DFT-PBEsol gives rhombohedral Li3BiS3 (space group No. 161) (keeping the Li3BiSe3 lattice) (remark: without LO-TO splitting) a highest zone-center phonon of 370 cm⁻¹. DFT-r2SCAN gives monoclinic Au3CuSn4 (space group No. 10) a lattice constant a of 5.455 Å, a lattice constant b of 4.323 Å, a lattice constant c of 7.441 Å, a density of 10.69 g/cm³, a mean distance to the nearest neighbour of 2.743 Å and a β of the conventional cell of 90.33 °. PBEsol+D3(BJ) gives rhombohedral Sb2STe2 (space group No. 160) a formation energy of -0.18 eV per atom. r²SCAN+rVV10 predicts that ReSTe (space group R3m) (at 1.5 GPa) has a density of states within about 0.2 eV of the Fermi level of 0.693 states/eV per atom and a mean Fermi velocity of 3.493 10⁵ m/s. PET-OMat-S (machine-learned potential) gives orthorhombic Ru5Ni3 (space group No. 25) a lowest optical phonon at the zone centre (negative if imaginary) of 95.53 cm⁻¹. DFT-HSE06 predicts that trigonal PbZnS2 (space group No. 156) has a computed smallest direct gap of 2.136 eV. MACE-MPA-0+D3(BJ) (machine-learned potential) gives rhombohedral AgCu3O2 (space group No. 166) (remark: without LO-TO splitting) a highest zone-center phonon of 607 cm⁻¹. DFT-PBEsol gives cubic PtBi (platinum monobismuthide) (space group No. 221) a density of 16.09 g/cm³, a mean distance to the nearest neighbour of 3.003 Å, a lattice constant a of 3.468 Å and a shortest distance from Pt to another atom of 3.003 Å. r²SCAN+SOC predicts that rutile tin(IV) oxide (ε_biax = -2% in the (110) plane) has a volume of 11.7 Å³ per atom. In experiments on unstrained SnO2 (P42/mnm), the volume is 11.92 Å³/atom (diffraction). DFT-PBE predicts that a sheet of TiSSe (remark: doubtful) has a work function of 5.51 eV. PBE+rVV10L predicts that orthorhombic PbCd2S3 (space group No. 65) has a density of states within about 0.2 eV of the Fermi level of 0.103 states/eV per atom. PET-MAD-S 1.6+D3(BJ) (machine-learned potential) predicts that monoclinic Bi2Sb4Se2Te7 (space group No. 12) (uniaxial [010] strain of +1.6%) has a volume of 32.5 Å³ per atom.